Calculated properties

Within DFT (r2SCAN), Sn3NbS8 (R-3m, rhombohedral) (remark: doubtful) is found to have a mean density of states in a window of roughly ±0.4 eV centred on E_F of 0.292 states/eV per atom.

HfW2TiO8 (P2/m) (+2.4% biaxial strain in the (001) plane, other dimensions held) was studied in DFT (PBE), where its mean density of states in a window of roughly ±0.4 eV centred on E_F equals 0.589 states/eV per atom.

Al6CuAuHf4 (C2/m, monoclinic) was studied in DFT (PBEsol), where its mean density of states in a window of roughly ±0.4 eV centred on E_F equals 0.642 states/eV per atom.

Within DFT (PBE), WSi3C4 (P3m1, trigonal) (+1.5% biaxial strain in the (0001) plane) is found to have a mean density of states in a window of roughly ±0.4 eV centred on E_F of 0.194 states/eV per atom, a strain energy per atom of 7.576 meV per atom and an average in-plane stress (tensile positive) of 7.108 GPa.

Within DFT-LDA, Nb5ZrN6 (R32, rhombohedral) (remark: doubtful: the average over energy may be far from the value at the Fermi level itself, and can even change the other way) is found to have a mean density of states in a window of roughly ±0.4 eV centred on E_F of 0.289 states/eV per atom.

Within DFT (PBE), NiPd2B3 (Cmcm, orthorhombic) (+1% uniaxial strain along [010]) is found to have a mean density of states in a window of roughly ±0.4 eV centred on E_F of 0.317 states/eV per atom.

Ir3TiO8 (C2/m, monoclinic) (+2.4% uniaxial strain along [010]) was studied in DFT (PBEsol), where its mean density of states in a window of roughly ±0.4 eV centred on E_F equals 0.416 states/eV per atom, its strain energy per atom equals 6.615 meV per atom and its σ_uniaxial (tensile > 0) equals 8.645 GPa.

Pt3NbS6Se2 (P2/m, monoclinic) was studied in DFT (PBE) (remark: doubtful), where its mean density of states in a window of roughly ±0.4 eV centred on E_F equals 0.355 states/eV per atom.

Within DFT (PBE), FeTeS (P21/c, monoclinic) (remark: doubtful) is found to have a mean density of states in a window of roughly ±0.4 eV centred on E_F of 0.537 states/eV per atom.

Within DFT (PBE), NbZrHf2O8 (Pmm2, orthorhombic) (+1.2% uniaxial strain along [001]) (remark: doubtful) is found to have a mean density of states in a window of roughly ±0.4 eV centred on E_F of 0.259 states/eV per atom.

Within DFT (PBE), Ir3WO8 (R-3, rhombohedral) is found to have a mean density of states in a window of roughly ±0.4 eV centred on E_F of 0.318 states/eV per atom.

Sn4GeSi7 (Cm, monoclinic) (+2% uniaxial strain along [010]) was studied in DFT (PBEsol), where its mean density of states in a window of roughly ±0.4 eV centred on E_F equals 0.141 states/eV per atom, its strain energy per atom equals 2.030 meV per atom and its σ_uniaxial (tensile > 0) equals 1.497 GPa.

Within DFT-LDA, Hf2CN (C2/m, monoclinic) (R-3m order) is found to have a mean density of states in a window of roughly ±0.4 eV centred on E_F of 0.232 states/eV per atom.

Within DFT (PBE), MoTaC2 (C2/m, monoclinic) (remark: doubtful) is found to have a mean density of states in a window of roughly ±0.4 eV centred on E_F of 0.436 states/eV per atom.

CrLi2O3 (Cc, monoclinic) was studied in DFT (PBE), where its mean density of states in a window of roughly ±0.4 eV centred on E_F equals 0.372 states/eV per atom, its spin polarization near the Fermi level equals 99.91 % and its maximum site-projected spin moment equals 1.681 μB.

ZnNiSSe (Cm, monoclinic) was studied in DFT (PBEsol), where its mean density of states in a window of roughly ±0.4 eV centred on E_F equals 0.791 states/eV per atom and its maximum site-projected spin moment equals 0.543 μB.

Ge9Sn2Si (Cm, monoclinic) (-0.75% uniaxial strain along [001]) was studied in DFT-LDA, where its mean density of states in a window of roughly ±0.4 eV centred on E_F equals 0.055 states/eV per atom, its strain energy per atom equals 0.450 meV per atom and its σ_uniaxial (tensile > 0) equals -0.826 GPa.

Within DFT-LDA, NbTiHfN3 (P-3m1, trigonal) is found to have a mean density of states in a window of roughly ±0.4 eV centred on E_F of 0.401 states/eV per atom.

NiAuCo2As2 (P-62m, hexagonal) was studied in DFT (r2SCAN) (remark: doubtful: the average over energy may be far from the value at the Fermi level itself, and can even change the other way), where its mean density of states in a window of roughly ±0.4 eV centred on E_F equals 0.791 states/eV per atom.

InSrGe (Pnma, orthorhombic) (+1% uniaxial strain along [100]) was studied in DFT (PBEsol), where its mean density of states in a window of roughly ±0.4 eV centred on E_F equals 0.347 states/eV per atom, its strain energy per atom equals 0.481 meV per atom and its σ_uniaxial (tensile > 0) equals 0.738 GPa.

NbWTe4 (P-3m1) was studied in DFT (PBEsol) (remark: doubtful), where its mean density of states in a window of roughly ±0.4 eV centred on E_F equals 0.453 states/eV per atom.

Ba2AuScCl8 (P4mm) was studied in PBE+D3(BJ) (remark: doubtful), where its mean density of states in a window of roughly ±0.4 eV centred on E_F equals 0.198 states/eV per atom.

Within DFT (PBEsol), titanium ditelluride (Fd-3m, cubic) is found to have a mean density of states in a window of roughly ±0.4 eV centred on E_F of 0.514 states/eV per atom.

WS2 (P21/c) (-3% uniaxial strain along [001]) was studied in DFT (r2SCAN), where its mean density of states in a window of roughly ±0.4 eV centred on E_F equals 0.215 states/eV per atom.

Within PBE+D3(BJ), VMo3Se8 (Pmm2, orthorhombic) (+3% shear strain between [001] and [010]) is found to have a mean density of states in a window of roughly ±0.4 eV centred on E_F of 0.284 states/eV per atom, a strain energy per atom of 1.135 meV per atom and a shear stress of 0.591 GPa.

Within DFT (PBEsol), FeNiB2 (Cm) is found to have a mean density of states in a window of roughly ±0.4 eV centred on E_F of 0.474 states/eV per atom, a spin polarization near the Fermi level of -4.23 %, a maximum site-projected spin moment of 0.123 μB and an energy relative to the Pmn21 ordering of -0.279 meV per atom.

Co7PtGe7Si (Cm, monoclinic) (-1% biaxial strain in the (010) plane) was studied in DFT (PBE) (remark: doubtful), where its mean density of states in a window of roughly ±0.4 eV centred on E_F equals 0.589 states/eV per atom.

Within PBE+D3(BJ), ordered W0.25Mo0.75Te2 (Pm, monoclinic) is found to have a mean density of states in a window of roughly ±0.4 eV centred on E_F of 0.352 states/eV per atom.

Within DFT (PBE), CSi6 (R3m) is found to have a mean density of states in a window of roughly ±0.4 eV centred on E_F of 0.080 states/eV per atom.

In the lab, Co (P63/mmc) shows an ordered moment of 1.71 μB (powder, for Co). Within LDA (VWN), cobalt (Fmmm, orthorhombic) (remark: not the ground state) is found to have a mean density of states in a window of roughly ±0.4 eV centred on E_F of 2.245 states/eV per atom and a maximum site-projected spin moment of 1.378 μB.

TaGeSi (P2, monoclinic) (at 8 GPa) was studied in DFT (r2SCAN), where its mean density of states in a window of roughly ±0.4 eV centred on E_F equals 0.307 states/eV per atom.

VTi3O8 (P-4m2, tetragonal) was studied in DFT (PBE) (remark: doubtful: the average over energy may be far from the value at the Fermi level itself, and can even change the other way), where its mean density of states in a window of roughly ±0.4 eV centred on E_F equals 0.243 states/eV per atom and its spin polarization near the Fermi level equals 87.74 %.